Simulation summary

At the r2SCAN level, lutetium oxybromide (P4/nmm) (remark: without LO-TO splitting) shows a highest optical phonon frequency at Γ of 581 cm⁻¹. According to PBEsol, HfW (Fd3̄m) has a lowest zone-centre optic mode frequency (negative when imaginary) of 118.0 cm⁻¹. At the PBEsol level, As₂Ba₃In₂P₂ (C2) shows an electron effective mass m* of 0.20 mₑ. At the N12 level, HfNiS₄Zr (Cm) shows a K0 of 79 GPa. At the PBEsol level, O₆PbRuSc₂ (R3) (+1% biaxial strain in the (0001) plane) (remark: without LO-TO splitting) shows a highest optical phonon frequency at Γ of 610 cm⁻¹. According to PET-MAD-S 1.6 (machine-learned potential), RbMgSb (P4/nmm) has a K0 of 22 GPa. At the r2SCAN level, Fr3CsPt2H4 (Amm2) (+1.5% biaxial strain in the (100) plane) shows an energy difference ΔE with respect to the unstrained lattice of 1.177 meV atom⁻¹ and an average of the two in-plane principal stresses (tension taken as positive) of 0.450 GPa. According to AM05, full-Heusler AlCo₂Mn has a net magnetization of 1.00 μB per atom. Measurements on AlCo2Mn (Fm-3m) find a saturation moment per atom of 0.99 μB (polycrystal, 5 K, SQUID magnetometry). According to SevenNet-l3i5 (machine-learned potential), KCuCl2 (R-3m) (+2% biaxial strain in the (0001) plane) has an energy difference ΔE with respect to the unstrained lattice of 0.645 meV atom⁻¹ and an average of the two in-plane principal stresses (tension taken as positive) of 0.135 GPa. At the r2SCAN level, Au₂CaSi₂ (I4/mmm) shows a theoretical density of 8.636 g/cm^3, a mean nearest-neighbour (NN) spacing of 2.601 Å, a lattice parameter a of 4.331 Å, a c-axis length of 10.05 Å and an average of the 4 shortest interatomic distances from the Au site of 2.555 Å. In experiments on it, a = 4.32, c = 10.02 Å (diffraction). At the PBEsol level, AlN₂Sc (P3̄m1) shows a K0 of 231 GPa. According to PBEsol, F₆MoNaTl₂ (Fm3̄m) (-1% biaxial strain in the (111) plane) has a net magnetization of 0.30 μB per atom. At the r2SCAN+D3(BJ) level, BiGeTe₃ (R3̄) (+4.5% uniaxial strain along [1-100]) shows a lowest zone-centre optic mode frequency (negative when imaginary) of 30.92 cm⁻¹. At the BEEF-vdW level, AlBrI₂ (P1̄) shows a ΔEf of -1.04 eV atom⁻¹. At the PET-OMat-S (machine-learned potential) level, EuIr₂Ti₂ (I4/mmm) (remark: without LO-TO splitting) shows a highest optical phonon frequency at Γ of 291 cm⁻¹. According to r2SCAN+D3(BJ), SnPt3S8 (C2/m) has a computed E_gap of 0.96 eV. At the LDA level, Pt7Ga (Fm-3m) (remark: doubtful: it includes the strain energy of another functional's geometry) shows a ΔEf of -0.20 eV atom⁻¹. At the r2SCAN level, Ca₃Zn (Pm3̄m) shows a theoretical density of 2.376 g/cm^3, a mean nearest-neighbour (NN) spacing of 3.580 Å, a lattice parameter a of 5.062 Å and an average of the 12 shortest interatomic distances from the Zn site of 3.580 Å. When Ca3Zn (Re3B type, Cmcm) is measured, the density is 2.2 g/cm³ (X-ray density, X-ray diffraction). According to SevenNet-0 (machine-learned potential), tin (Fmmm) has a highest phonon frequency at q = 0 for the cell used in the calculation of 63.59 cm⁻¹. At the GFN1-xTB (tight binding) level, rhombohedral boron nitride (+1% biaxial strain in the (0001) plane) shows a cell volume per atom of 9.4 Å^3/atom. Experimentally, unstrained BN (F-43m) has a volume of 5.91 Å³/atom (diffraction). According to r2SCAN+D3(BJ), Ag₂H₆IrNa (Fm3̄m) has a cell volume per atom of 9.6 Å^3/atom. At the LDA level, NiPtTa₆ (Pm3̄) (remark: doubtful: the average over energy may be far from the value at the Fermi level itself, and can even change the other way) shows an average DOS within approximately ±0.4 eV of the Fermi level of 0.972 states/eV per atom. At the WC level, Hg₃MgSe₄Te₂Zn₂ (Cm) (remark: doubtful: it includes the strain energy of another functional's geometry) shows a MgZn₅Se₄Te₂–MgHg₅Se₄Te₂ mixing energy (P31m endmembers as reference) of 0.055 meV atom⁻¹. According to HSE06, La₂O₅Pd₂ (P4₂/m) (+4.5% shear strain between [001] and [110]) has a computed E_gap of 2.86 eV.